zinc-blende cadmium selenide (F-43m)
functional: PBE
a: 6.201 angstrom
crystal density: 5.331 g/cm^3
average nearest-neighbour interatomic distance: 2.685 angstrom
average distance between Se and its 4 nearest neighbours: 2.685 angstrom
experiment: a = 6.05 Å (cubic, 300 K), density = 5.66 g/cm³ (zinc blende)

rhombohedral ordered In0.5Al0.5Sb (R3m), Pb_{Al} defect, 1 of 7 replaced
functional: LDA
a: 4.494 angstrom
unit-cell edge length c: 21.89 angstrom
mean dopant–neighbour distance over the 4 closest atoms: 2.950 angstrom
volumetric strain based on volume per atom: 2.478 %

rhombohedral CoNiSi4 (cobalt nickel silicide) (R-3m)
functional: PBEsol
a: 3.770 angstrom
unit-cell edge length c: 18.48 angstrom
crystal density: 5.037 g/cm^3
average nearest-neighbour interatomic distance: 2.289 angstrom
minimum nearest-neighbour distance: 2.274 angstrom

tetragonal RuNiSi4 (ruthenium nickel silicide) (P4/mmm)
functional: PBEsol
a: 3.841 angstrom
unit-cell edge length c: 5.641 angstrom
crystal density: 5.431 g/cm^3
average nearest-neighbour interatomic distance: 2.353 angstrom
minimum nearest-neighbour distance: 2.338 angstrom

ZrTi3O8 (Cm), Cl substituting for O (site 1 of 8), 1 in 24
functional: PBEsol
a: 10.48 angstrom
cell parameter along the b axis: 3.980 angstrom
unit-cell edge length c: 7.667 angstrom
mean dopant–neighbour distance over the 3 closest atoms: 2.440 angstrom
volumetric strain based on volume per atom: 2.740 %

trigonal Ga6P3As2Sb (P3m1)
functional: PBE
a: 4.023 angstrom
unit-cell edge length c: 19.95 angstrom

Cd2Sn2SSe3 (R3m)
functional: LDA
a: 4.043 angstrom
unit-cell edge length c: 38.81 angstrom

rutile SnO2 (P42/mnm), B substituting for Sn, 1 in 8
functional: r2SCAN
a: 4.803 angstrom
unit-cell edge length c: 3.126 angstrom
mean dopant–neighbour distance over the 6 closest atoms: 2.095 angstrom
volumetric strain based on volume per atom: -1.048 %

LaNiSi2 (Cmcm)
functional: r2SCAN
a: 4.224 angstrom
cell parameter along the b axis: 16.62 angstrom
unit-cell edge length c: 4.095 angstrom
crystal density: 5.862 g/cm^3
average nearest-neighbour interatomic distance: 2.538 angstrom
minimum nearest-neighbour distance: 2.337 angstrom

rhombohedral LiBiPb2O6 (lithium bismuth lead oxide) (R3), Hf_{Pb} defect (site 2 of 2), 1 of 6 replaced
functional: PBEsol
a: 5.724 angstrom
unit-cell edge length c: 14.55 angstrom
mean dopant–neighbour distance over the 6 closest atoms: 2.085 angstrom
volumetric strain based on volume per atom: -1.499 %

NbZrO4 (P-4m2)
functional: PBEsol
a: 3.559 angstrom
unit-cell edge length c: 5.060 angstrom

monoclinic ordered Mg0.4Zn0.6O (Cm), Au_{Mg} defect (site 2 of 2), 16.7% Au substitution
functional: r2SCAN
a: 10.85 angstrom
cell parameter along the b axis: 3.249 angstrom
unit-cell edge length c: 8.003 angstrom
mean dopant–neighbour distance over the 4 closest atoms: 2.250 angstrom
volumetric strain based on volume per atom: 2.018 %

Zn3P2S8 (P-4n2), Al substituting for Zn (site 2 of 2), 1 in 6
functional: PBEsol
a: 7.681 angstrom
unit-cell edge length c: 9.116 angstrom
mean dopant–neighbour distance over the 4 closest atoms: 2.276 angstrom
volumetric strain based on volume per atom: -0.428 %

trigonal ordered Si0.5Sn0.5 (P3m1)
functional: PBEsol
a: 4.201 angstrom
unit-cell edge length c: 10.48 angstrom

monoclinic cuprous chromite (C2/m), Ti_{Cr} defect, 1 of 8 replaced
functional: PBEsol
a: 4.942 angstrom
cell parameter along the b axis: 2.953 angstrom
unit-cell edge length c: 5.989 angstrom
mean dopant–neighbour distance over the 6 closest atoms: 2.004 angstrom
volumetric strain based on volume per atom: 0.531 %

alpha-Zr (P63/mmc)
functional: r2SCAN
a: 3.247 angstrom
unit-cell edge length c: 5.151 angstrom
experiment: a = 3.231, c = 5.148 Å (α, hcp, 298 K)

Cu4In3AlO8 (P2/m)
functional: r2SCAN
a: 5.560 angstrom
cell parameter along the b axis: 3.183 angstrom
unit-cell edge length c: 11.67 angstrom
lattice angle β of the conventional cell: 98.73 degrees

InAl3O6 (R3), Sn substituting for In, 1 in 4
functional: PBEsol
a: 4.981 angstrom
unit-cell edge length c: 13.32 angstrom
mean dopant–neighbour distance over the 6 closest atoms: 2.221 angstrom
volumetric strain based on volume per atom: 0.653 %

tetragonal AlBN2 (P-4m2)
functional: PBEsol
a: 2.796 angstrom
unit-cell edge length c: 4.126 angstrom

In3Ga2As3Sb2 (Cm)
functional: r2SCAN
a: 7.494 angstrom
cell parameter along the b axis: 4.327 angstrom
unit-cell edge length c: 17.90 angstrom

cubic CsRbPdCl6 (cesium rubidium palladium chloride) (F-43m)
functional: r2SCAN
a: 10.12 angstrom
crystal density: 3.442 g/cm^3
average nearest-neighbour interatomic distance: 2.612 angstrom
mean nearest-neighbour distance of Cl: 2.334 angstrom

tetragonal Sc2AlN3 (scandium aluminum nitride) (P4/mmm)
functional: r2SCAN
a: 3.105 angstrom
unit-cell edge length c: 13.06 angstrom

trigonal ordered Mg0.5Zn0.5O (P3m1), Li_{Mg} defect, 1 of 9 replaced
functional: PBE
a: 3.287 angstrom
unit-cell edge length c: 5.216 angstrom
mean dopant–neighbour distance over the 4 closest atoms: 2.016 angstrom
volumetric strain based on volume per atom: -0.647 %

orthorhombic Mg3PAs (Pmm2)
functional: PBEsol
a: 4.230 angstrom
cell parameter along the b axis: 4.333 angstrom
unit-cell edge length c: 6.202 angstrom
crystal density: 2.612 g/cm^3
average nearest-neighbour interatomic distance: 2.608 angstrom
average distance between P and its 6 nearest neighbours: 2.605 angstrom

β-HfNBr (R-3m)
functional: PBE+D3(BJ)
a: 3.599 angstrom
unit-cell edge length c: 29.23 angstrom
crystal density: 8.277 g/cm^3
average nearest-neighbour interatomic distance: 2.370 angstrom
average layer-to-layer distance: 9.745 angstrom
experiment: a = 3.61, c = 29.294 Å (single crystal, single-crystal X-ray diffraction)

Pb4CdTe5 (I4/m)
functional: r2SCAN
a: 10.17 angstrom
unit-cell edge length c: 6.485 angstrom
crystal density: 7.819 g/cm^3
average nearest-neighbour interatomic distance: 3.129 angstrom
minimum nearest-neighbour distance: 3.063 angstrom

tetragonal ordered Hf0.5Ti0.5O2 (P-421m)
functional: PBE
a: 4.763 angstrom
unit-cell edge length c: 6.214 angstrom
crystal density: 6.841 g/cm^3
average nearest-neighbour interatomic distance: 1.986 angstrom
minimum nearest-neighbour distance: 1.947 angstrom
experiment: Hf0.5Ti0.5O2 (Pbcn): density = 7.21 g/cm³

trigonal Pt2HgTe3 (platinum mercury telluride) (P-3m1)
functional: PBEsol
a: 7.913 angstrom
unit-cell edge length c: 5.357 angstrom
crystal density: 11.13 g/cm^3
average nearest-neighbour interatomic distance: 2.672 angstrom
average distance between Pt and its 6 nearest neighbours: 2.703 angstrom

rhombohedral Mn2CoNiSb2 (manganese cobalt nickel antimonide) (R3m)
functional: PBEsol
a: 4.073 angstrom
unit-cell edge length c: 20.03 angstrom

In2GaAl3N6 (Cm)
functional: PBEsol
a: 12.02 angstrom
cell parameter along the b axis: 3.246 angstrom
unit-cell edge length c: 7.715 angstrom

monoclinic ordered Sb2Te2.5Se0.5 (Pm), P_{Te} defect (site 5 of 5), 10% P substitution
functional: PBE+D3(BJ)
a: 7.259 angstrom
cell parameter along the b axis: 4.142 angstrom
unit-cell edge length c: 10.07 angstrom
mean dopant–neighbour distance over the 6 closest atoms: 2.943 angstrom
volumetric strain based on volume per atom: -3.808 %

rhombohedral ordered ZrPtGe0.5Si0.5 (R3m)
functional: PBE
a: 4.360 angstrom
unit-cell edge length c: 21.36 angstrom